Simulation summary

Experiment gives unstrained La2CuO4 (Cmce) a highest zone-centre phonon of 684 cm⁻¹ (10 K, infrared reflectance with Kramers-Kronig analysis). We ran HSE06 on T′-La2CuO4 [I4/mmm] (+3% biaxial strain in the (110) plane, other dimensions held) (remark: without LO-TO splitting) and found that its highest phonon wavenumber at q = 0 (without LO–TO splitting) is 477 cm^-1.

When Au3Ge [No. 221] is calculated with HSE06 (remark: without LO-TO splitting), the highest phonon wavenumber at q = 0 (without LO–TO splitting) is 121 cm^-1.